First-principles data

We ran HSE12 on ZrFe2Sb (space group #194) (remark: not the ground state) and found that its magnetic moment per atom is 1.18 μB per atom.
When CsCrTe2 (space group #160) (at 1 GPa) is calculated with SCAN, the magnetic moment per atom is 0.75 μB per atom.
We ran PBEsol on HfVPd10 (space group #12) and found that its magnetic moment per atom is 0.06 μB per atom.
We ran r2SCAN on NiAg2Cu4 (space group #160) and found that its magnetic moment per atom is 0.06 μB per atom.
We ran WC on SrEu4Ag5 (space group #123) and found that its magnetic moment per atom is 2.85 μB per atom.
We ran LDA on MnWN2 (space group #194) and found that its magnetic moment per atom is 0.55 μB per atom.
We ran WC on FeAu (space group P4/mmm) and found that its magnetic moment per atom is 1.46 μB per atom.
When VTi2S2Se4 (space group #156) is calculated with rev-vdW-DF2, the magnetic moment per atom is 0.07 μB per atom.
When EuLiP (space group P63/mmc) is calculated with HSE06, the magnetic moment per atom is 2.33 μB per atom.
We ran optB88-vdW on quadruple perovskite YCr4Cu3O12 and found that its magnetic moment per atom is 0.30 μB per atom.
We ran LDA on PuRu2Si2 (space group #69) (remark: not the ground state) and found that its magnetic moment per atom is 0.00 μB per atom.
When WFeNi6 (space group #123) (at 10 GPa) is calculated with PBEsol, the magnetic moment per atom is 0.57 μB per atom.
When HoSCl (space group #59) is calculated with r2SCAN-L, the magnetic moment per atom is 1.33 μB per atom.
When CoPd (space group R-3m) (at 6 GPa) is calculated with r2SCAN, the magnetic moment per atom is 1.10 μB per atom. When CoPd (alloy, Fm-3m) at ambient pressure is measured, the saturation moment per atom is 1.165 μB (magnetic induction).
When Mn7In2O6 (space group #12) is calculated with optPBE-vdW, the magnetic moment per atom is 1.87 μB per atom.
When Pt2NiCo3 (space group #12) is calculated with TASK, the magnetic moment per atom is 1.24 μB per atom.